Calculated properties

Crystal & Space group & Case & Method & Remark & Result & experiment \\
\hline
Rb2Se5 & P212121 & - & HSE06@PBE & - & calculated band gap 1.85 eV & - \\
tetragonal hafnium niobium oxide HfNbO4 & P-4m2 & - & DFT (PBEsol) & - & lattice constant a 3.541 Å; lattice constant c 5.044 Å; density 8.805 g/cm³; mean distance to the nearest neighbour 2.044 Å; shortest distance from Hf to its first shell of neighbours 2.054 Å; longest distance from Hf to its first shell of neighbours 2.334 Å & - \\
W4Se7Te & P3m1 & -1.5% biaxial strain in the (0001) plane & SevenNet-0+D3(BJ) (machine-learned potential) & - & energy relative to the unstrained cell 6.157 meV/atom; mean in-plane stress, positive in tension -3.239 GPa & - \\
9R Li & - & - & DFT (PBEsol) & - & lattice constant a 3.057 Å; lattice constant c 22.30 Å; density 0.575 g/cm³; mean distance to the nearest neighbour 3.042 Å; shortest distance from Li to another atom 3.042 Å & a = 3.101, c = 22.765 Å (9-layer polytype, polycrystal, 20 K, neutron powder diffraction by Berliner et al.); Li (bcc, Im-3m): density 0.53 g/cm³ (298 K) \\
tetragonal barium tantalum titanium oxide Ba3TaTi2O9 & P4/mmm & +2% strain applied along the [110] axis & DFT (PBE) & doubtful & net moment 0.04 μB/atom & - \\
trigonal GeSiO4 & P-3m1 & - & DFT (PBE) & - & hole mass (harmonic mean over directions) 1.967 m_e & - \\
tetragonal cesium zinc arsenide CsZn4As3 & P4/mmm & - & SCAN & doubtful: it includes the strain energy of another functional's geometry & energy of formation -0.35 eV/atom & - \\
tetragonal tantalum phosphide TaP & I4_1md & - & DFT (PBEsol) & - & volume 15.5 Å³/atom & - \\
tetragonal silver vanadium oxide Ag4VO4 & I-4 & +1% biaxial strain parallel to (100) & PET-OMat-S (machine-learned potential) & - & volume 15.5 Å³/atom & - \\
triclinic potassium lithium vanadium oxide KLi4VO5 & P-1 & - & PBE+U & - & net moment 0.00 μB/atom & - \\
hexagonal tungsten molybdenum selenide WMoSe4 & P-6m2 & +0.75% biaxial strain parallel to (0001) & PBE+D3(BJ) & - & energy relative to the unstrained cell 1.371 meV/atom; mean in-plane stress, positive in tension 1.661 GPa & - \\
hexagonal B3V3N8 & P-6 & - & DFT (PBE) & doubtful & density of states within about 0.4 eV of the Fermi level 0.173 states/eV per atom & - \\